Calculated properties

crystal; symmetry; functional; result; experiment
SbTeI (antimony telluride iodide); C2/m; r²SCAN0; average volume per atom 37.3 Å³/atom; volume = 34.63 Å³/atom (diffraction)
Co₂MnSn; Fm3̄m; r²SCAN+D4; average volume per atom 13.1 Å³/atom; volume = 13.57 Å³/atom (diffraction)
dinickel orthosilicate spinel; -; PBE+U; "orientation-averaged shear modulus G 96.2 GPa; tensile modulus (isotropic) 248 GPa; ν (polycrystalline) 0.288; C11 319 GPa; C12 133 GPa; C13 133 GPa"; "shear modulus = 106 GPa (spinel, single crystal, 298 K), C11 = 366 GPa (spinel, single crystal, 298 K), C12 = 155 GPa (single crystal, 293 K, Brillouin spectroscopy); Ni2SiO4 (olivine, Pnma): Poisson's ratio = 0.29 (single crystal, 298 K, Hill average of single-crystal constants, Brillouin scattering)"
BiNbO4; Pnna; HSEsol; ε∞ 5.24; -
alpha-AgGaO2; R-3m; vdW-DF2; "C33 333 GPa; C44 17.7 GPa; C66 59.2 GPa"; -
fluorite-type plumbous fluoride; -; optB86b-vdW; ΔHf -2.46 eV atom⁻¹; formation enthalpy = -675.99 kJ/mol (beta, 298.15 K)
BiO(IO₃) (bismuthyl iodate); Pca2₁; SCAN; average volume per atom 14.9 Å³/atom; volume = 14.96 Å³/atom (296 K, diffraction)
spinel CdCr2S4; Fd-3m; GGA-PBEsol; ΔHf -0.70 eV atom⁻¹; -